wurtzite BN, sheared by +0.75% between the [11-20] and [1-100] axes | HSE06 hybrid DFT | calculated minimum direct energy gap: 10.01 eV | E_strained − E_unstrained: 0.439 meV/atom | shear stress: 3.216 GPa [measured: BN (hexagonal (h-BN), P63/mmc): smallest direct gap 6.4 eV (film, 300 K, photocurrent spectroscopy)]
AlInCu₂Se₄ in I-4 | HSE06 hybrid DFT | calculated minimum direct energy gap: 1.503 eV